crystal & space group & case & theory & remark & result & experiment \\
\hline
ordered Sc$_{0.5}$Al$_{0.5}$N & No. 99 & neutral antisite aluminum on the scandium sublattice (Al$_{Sc}$) (site 1 of 3), periodic cell with 48 atoms & r2SCAN+D3(BJ)-ATM & - & calculated widest band gap in the vicinity of the Fermi level 0.694 eV; calculated energy of the lowest unoccupied state relative to the highest occupied state 0.694 eV & - \\
fergusonite YTaO$_4$ & No. 15 & - & DD-PBE0 & - & calculated widest band gap in the vicinity of the Fermi level 6.349 eV; calculated energy of the lowest unoccupied state relative to the highest occupied state 6.349 eV & band gap 5.0 eV (transmittance) \\
InGa$_3$TeSe$_3$ & No. 1 & - & DD-r2SCANH & - & calculated widest band gap in the vicinity of the Fermi level 1.609 eV; calculated energy of the lowest unoccupied state relative to the highest occupied state 1.609 eV & - \\
melilite-type Sr$_2$MgSi$_2$O$_7$ & - & magnesium-site calcium (Ca$_{Mg}$), 1/4 substitution & HSE & - & calculated widest band gap in the vicinity of the Fermi level 6.178 eV; calculated energy of the lowest unoccupied state relative to the highest occupied state 6.178 eV & undoped Sr2MgSi2O7 (P-421m): optical gap 7.29 eV (powder, 10 K, host exciton peak in synchrotron VUV excitation spectrum) \\
BaAgSF & No. 129 & - & HSE & - & calculated widest band gap in the vicinity of the Fermi level 2.553 eV; calculated energy of the lowest unoccupied state relative to the highest occupied state 2.553 eV & - \\
Bi$_2$Pt$_2$O$_7$ pyrochlore & - & platinum-site chromium (Cr$_{Pt}$), 1/8 substitution & MS0 & doubtful: the moment doesn't fit the electron count, so bands are partly filled on this k-mesh & calculated widest band gap in the vicinity of the Fermi level 0.939 eV; calculated energy of the lowest unoccupied state relative to the highest occupied state 0.000 eV & - \\
Bi$_4$Sb$_2$SeTe$_8$ & - & neutral bismuth vacancy (V$_{Bi}$) (next to 2 Se and 4 Te) in a sheet, periodic cell with 30 atoms & HSE & doubtful: the cell, or its vacuum, may be too small for this result & calculated widest band gap in the vicinity of the Fermi level 1.164 eV & - \\
Mg$_3$CdSn$_2$O$_8$ & No. 12 & - & GGA-PBEsol & - & calculated widest band gap in the vicinity of the Fermi level 1.331 eV; calculated energy of the lowest unoccupied state relative to the highest occupied state 1.331 eV & - \\
MgZn$_7$SeTe$_7$ & No. 8 & neutral tellurium self-interstitial (Te$_{i}$), periodic cell with 32 atoms & r²SCAN & - & calculated widest band gap in the vicinity of the Fermi level 1.080 eV; calculated energy of the lowest unoccupied state relative to the highest occupied state 1.080 eV & - \\
FrRb$_4$H$_5$ & No. 71 & hydrogen-site oxygen (O$_{H}$) (site 1 of 3), 1/15 substitution & HSE & - & calculated widest band gap in the vicinity of the Fermi level 1.973 eV; calculated energy of the lowest unoccupied state relative to the highest occupied state 1.714 eV; total spin moment per cell 1 Bohr magnetons; largest atomic spin magnetic moment 0.913 Bohr magnetons & - \\
MgZn$_5$Te$_6$ & No. 156 & zinc-site gallium (Ga$_{Zn}$) (site 2 of 5), 1/15 substitution & HSE & doubtful & calculated widest band gap in the vicinity of the Fermi level 1.449 eV & - \\
Ca$_2$MgS$_3$ & No. 164 & magnesium-site zinc (Zn$_{Mg}$), 1/4 substitution & GGA-PBEsol & - & calculated widest band gap in the vicinity of the Fermi level 2.328 eV; calculated energy of the lowest unoccupied state relative to the highest occupied state 2.328 eV & - \\